First-principles data

Calculations on AlIn6P7 (space group R3m) with PBEsol yield a volume of 25 Å³/atom.

Calculations on AlGa4In2P7 (space group Imm2) with r2SCAN yield a volume of 22 Å³/atom.

With PET-OMat-S (machine-learned potential), we obtain for Pb4SSe2Te (space group P2/m) a volume of 31 Å³/atom.

With r2SCAN, we obtain for Cu3CaB (space group P-6m2) a volume of 14 Å³/atom.

With PBEsol, we obtain for In3Co2Ta3 (space group P-62m) a volume of 17 Å³/atom.

Calculations on SO2 (space group P212121) with HSE06+D3 (remark: doubtful: two programs disagree under rVV10) yield a volume of 19 Å³/atom. Experiment gives SO2 (Aea2) a volume of 18.45 Å³/atom (143 K, diffraction).

Calculations on LuYH4 (space group P4/nmm) ((2+2) SL) with optB88-vdW yield a volume of 11 Å³/atom.

Calculations on NiPSe3 (space group C2/m) (+2.4% biaxial strain parallel to (001)) with r2SCAN+rVV10 (remark: not the ground state) yield a volume of 22 Å³/atom.

Calculations on IrLaSr (space group Cmcm) with HSEsol yield a volume of 32 Å³/atom.

With WC, we obtain for KAlS2 (space group C2) a volume of 30 Å³/atom.

Calculations on Mg2SeTe (space group R-3m) (-0.5% uniaxial strain parallel to [1-100]) with PET-OMat-S (machine-learned potential) yield a volume of 24 Å³/atom.

With PBEsol+D3(BJ), we obtain for CaSe (space group F-43m) a volume of 33 Å³/atom.

With TM, we obtain for SiGe (space group I213) (remark: doubtful: the cell isn't fully relaxed) a volume of 19 Å³/atom.

With PET-OMAD-S (machine-learned potential), we obtain for HfZrO4 (space group P-4m2) (1 + 1 superlattice) a volume of 11 Å³/atom.

With HSE06, we obtain for SnPb3O6 (space group R-3) (P = 3 GPa) a volume of 14 Å³/atom.

With r2SCAN, we obtain for Zn3Ca2Si (space group R-3m) a volume of 19 Å³/atom.

With PET-OMat-S (machine-learned potential), we obtain for Al4NbZr (space group F-43m) (-0.5% biaxial strain parallel to (001)) a volume of 17 Å³/atom.

Calculations on N3Cl (space group Cmc21) (P = 4 GPa) with PET-OMAD-S+D3(BJ) (machine-learned potential) yield a volume of 13 Å³/atom.

Calculations on Fe4RuV (space group F-43m) with TM (remark: doubtful) yield a volume of 12 Å³/atom.

Calculations on BiSn3Cd2Au4Sb2 (space group I-42m) with LDA yield a volume of 24 Å³/atom.

With PET-OMat-S (machine-learned potential), we obtain for Cu5Ga (space group Cmmm) (+2% biaxial strain in the (001) plane) a volume of 12 Å³/atom.

Calculations on PbSnSSe (space group P2/m) (+0.8% biaxial strain in the (010) plane) with MACE-MPA-0 (machine-learned potential) yield a volume of 28 Å³/atom.

With r2SCAN+D3(BJ), we obtain for Ta2PtS4Se2 (space group C2/m) a volume of 20 Å³/atom.

With HSE12s, we obtain for ScNb2Mn3 (space group P4/mmm) (at 8 GPa) (remark: doubtful: the cells may be in different spin or electronic states, so their differences needn't come from the stated change) a volume of 18 Å³/atom.